Simulation summary

[DFT-r2SCAN] YSc2Pd4Zn [R-3m]: bulk elastic modulus = 95 GPa
[DFT-r2SCAN] ScRu4Ge3 [I4/mmm]: bulk elastic modulus = 217 GPa
[DFT-r2SCAN] Ba2InReO6 [Fm-3m]: bulk elastic modulus = 160 GPa
[DFT-r2SCAN] La3Ru2Zn4 [C2/m]: bulk elastic modulus = 65 GPa
[DFT-r2SCAN] Y3Pt12Sb [P4/mmm]: bulk elastic modulus = 192 GPa
[DFT-r2SCAN] ZnO2 [Pa-3]: bulk elastic modulus = 164 GPa; vs measured: ZnO2 (Pa-3): bulk modulus = 174 GPa (nanostructure, compression to 36 GPa at room temperature)
[r²SCAN+rVV10] HgTe [P3221]: bulk elastic modulus = 27 GPa; vs measured: HgTe (4-coordinated): bulk modulus = 42.3 GPa
[r²SCAN+U] BaSrFeO4 [Cmcm]: bulk elastic modulus = 111 GPa
[DFT-r2SCAN] Na2S4O6·2H2O [C2]: bulk elastic modulus = 19 GPa
[DFT-r2SCAN] ZnP3O9 [Cc]: bulk elastic modulus = 41 GPa
[DFT-r2SCAN] Sr2Fe2Si2C [C2/m]: bulk elastic modulus = 53 GPa
[DFT-r2SCAN] Sr2Pd6Si [R-3m]: bulk elastic modulus = 107 GPa
[DFT-r2SCAN] Mg2WMoN4 [P-6m2]: bulk elastic modulus = 272 GPa
[DFT-r2SCAN] Ca2MnRh4Ge3 [P-4m2]: bulk elastic modulus = 124 GPa
[DFT-r2SCAN] ZnGaPS [R3m]: bulk elastic modulus = 82 GPa
[DFT-r2SCAN] CaIrPtGa2 [P4/nmm]: bulk elastic modulus = 122 GPa